1. Ge$_{4}$Se$_{3}$Te in P2$_{1}$/m, No. 11: HSE06 calculated band gap 1.1 eV
2. Mg$_{15}$Bi in P$\bar{6}$m2, No. 187, neutral magnesium monovacancy (V$_{Mg}$) (site 4 of 5), supercell size: 32 atoms: HSE06 DOS within ~0.4 eV of E$_{F}$ 0.370 states/eV per atom
3. copper zinc silicon sulfide in Fmm2, No. 42: r²SCAN V/N 18 Å^3/atom [lab value: Cu2ZnSiS4 (Pmn21): volume = 18.26 Å³/atom (296 K, diffraction)]
4. Bi4Ta2O11 in P-1: BLYP calculated largest energy gap near the Fermi level 3.029 eV, calculated E$_{LUMO}$ − E$_{HOMO}$ 3.029 eV
5. MnPSe$_{4}$ in C2/m, No. 12: rVV10 DOS within ~0.4 eV of E$_{F}$ 0.350 states/eV per atom, spin polarization P close to the Fermi level -11.69 %, max. atomic spin moment m$_{s}$ 2.582 μB
6. InGa$_{5}$Te$_{3}$Se$_{3}$ in Cm, No. 8, atomically thin sheet, layer number N = 1: rVV10 E$_{f}$ -0.3 eV/atom
7. Nb3MoCo8 in P3m1, neutral N interstitial, 36-atom cell, from the pure elements: r²SCAN E$_{f}$ -0.1 eV
8. K$_{2}$NaLi$_{3}$Ni$_{2}$O$_{4}$ in C222, No. 21: HISS max. atomic spin moment m$_{s}$ 0.912 μB
9. Zr$_{3}$Pd$_{2}$NiAl$_{3}$ in P$\bar{6}$2m, No. 189: PBEsol V/N 17 Å^3/atom
10. Sc$_{4}$In$_{3}$AlN$_{8}$ in R3m, No. 160, neutral indium monovacancy (V$_{In}$) (site 1 of 3), supercell size: 48 atoms: r²SCAN+D3(BJ) (remark: doubtful: the moment doesn't fit the electron count, so bands are partly filled on this k-mesh) total magnetic moment per cell 1.8 μB, max. atomic spin moment m$_{s}$ 0.460 μB
11. TaPt$_{2}$ in Pnma, No. 62, (001) facet, t$_{film}$ = 8.5 Å: r²SCAN DOS within ~0.2 eV of E$_{F}$ 0.458 states/eV per atom
12. NbNiSi$_{2}$ in P4/nmm, No. 129, (100) facet, t$_{film}$ = 8.9 Å: HSE06 magnetic moment 0.2 μB per atom
13. TaMo$_{3}$S$_{7}$Se in P3m1, No. 156, chlorine substitutional on selenium (Cl$_{Se}$), 1/4 substitution: BEEF-vdW DOS within ~0.4 eV of E$_{F}$ 0.306 states/eV per atom
14. YScRhNi in F-43m, neutral Rh-on-Y antisite, 32-atom cell, from the pure elements: PBEsol+SOC E$_{f}$ 1.3 eV
15. Hf$_{3}$ZrN$_{3}$ in R3m, No. 160, (11$\bar{2}$0) facet, t$_{film}$ = 6.4 Å: HSE06 work function Φ 3.5 eV
16. Cu$_{8}$Al, (100) slab, t$_{film}$ ≈ 8 Å, surface ∥ parent {110}_cubic, outermost Cu → Ni: HSEsol calculated band gap 0.0 eV
17. Sc$_{5}$ZrSb$_{6}$ in C2/m, No. 12: N12 (remark: doubtful: it includes the strain energy of another functional's geometry) E$_{f}$ -0.8 eV/atom
18. orthorhombic perovskite strontium hafnate in Pnma, No. 62, titanium substitutional on strontium (Ti$_{Sr}$), 1/8 substitution: PBEsol+DMFT largest long-lived d-shell local moment in the paramagnetic state 1.931 μB, maximum equal-time d-shell moment 2.026 μB
19. Sc$_{3}$CAs in Cmcm, No. 63, (100) facet, t$_{film}$ = 7.1 Å: HSE06 calculated band gap 0.0 eV
20. In$_{5}$Ga$_{2}$P$_{6}$As in Cm, No. 8, cadmium substitutional on indium (Cd$_{In}$) (site 1 of 5), Cd doping level: 20%: HSE06 calculated largest energy gap near the Fermi level 1.285 eV, calculated E$_{LUMO}$ − E$_{HOMO}$ 0.000 eV
21. Sn$_{5}$Ge$_{2}$Si$_{5}$ in P3m1, No. 156, neutral silicon monovacancy (V$_{Si}$) (site 3 of 5), supercell size: 36 atoms: r²SCAN DOS within ~0.4 eV of E$_{F}$ 0.180 states/eV per atom
22. Co2PdNiGe8 in C2: PET-OMat-S (machine-learned potential) E$_{f}$ -0.2 eV/atom
23. CoNiAuCuN in Pmmm, No. 47: HSE06 calculated band gap 0.0 eV
24. CrGaSe$_{3}$ in P2$_{1}$/m, No. 11: r²SCAN+rVV10 harmonic mean of the directional hole effective masses 0.601 m₀, max. atomic spin moment m$_{s}$ 3.045 μB